According to r2SCAN meta-GGA, SrCa2AuN in P4/mmm has a density of states N(E) averaged over approximately EF ± 0.2 eV of 0.508 states/eV per atom, an unscreened plasma energy averaged over polarisation directions of 3.330 eV, a bare in-plane plasma frequency ωp,ab of 3.293 eV, a c-axis unscreened plasma energy of 3.403 eV, a ρ0λ averaged over transport directions of 22.88 10⁻¹⁶ Ω m² and a basal-plane resistivity scaling figure of merit (ρ0λ) of 23.53 10⁻¹⁶ Ω m².

At the HSE06 hybrid DFT level, CSi9 in I-4, no. 82 shows a calculated smallest valence-to-conduction band gap at the same k-point of 1.727 eV.

According to DFT (PBEsol), NiLaSb in P63/mmc, no. 194 has a length of lattice vector a of 4.365 Å, a unit cell dimension c of 8.342 Å, a density of 7.706 g/cc and an average nearest-neighbor distance of 2.770 Å. When NiLaSb (P63/mmc) is measured, a = 4.406, c = 8.396 Å (X-ray powder diffraction).

At the PET-MAD-S 1.6 (machine-learned potential) level, K2SnZn2Te4 in C2/m shows an incompressibility of 20 GPa.